## KTlO2 (R-3m)
HSE06 results
calculated minimum direct energy gap: 2.22 eV
calculated band-gap energy (incl. SOC): 2.06 eV
mass per unit volume: 7.32 g/cm^3
decomposition energy (negative if stable): -102 meV per atom

## NdGaO₃ (Pnma), spin-unpolarized
r²SCAN results
remark: 4f levels left out
calculated minimum direct energy gap: 4.60 eV
observed: NdGaO3 (Pnma): smallest direct gap = 6.29 eV (generalized ellipsometry)

## Ba₄Sr₄Ca₄H₅F₁₉ (P-42m)
HSE06 results
calculated minimum direct energy gap: 4.84 eV
calculated band-gap energy (incl. SOC): 4.84 eV
decomposition energy (negative if stable): 46 meV per atom

## AgMgInS₃ (Cc)
HSEsol results
calculated minimum direct energy gap: 2.29 eV
calculated band-gap energy (incl. SOC): 2.27 eV
mass per unit volume: 4.06 g/cm^3
decomposition energy (negative if stable): 31 meV per atom

## Tl₄Al₂SiTe₂S₅ (P-1)
HSE06 results
calculated minimum direct energy gap: 1.28 eV
calculated band-gap energy (incl. SOC): 1.03 eV

## SrSnF₆ (R-3)
r²SCAN results
calculated minimum direct energy gap: 6.17 eV

## PbTi₃O₇ (C2/c)
HSE06 results
calculated minimum direct energy gap: 3.85 eV
calculated band-gap energy (incl. SOC): 3.76 eV

## Ba₂AgO₃ (Pbcm)
HSE06 results
calculated minimum direct energy gap: 2.08 eV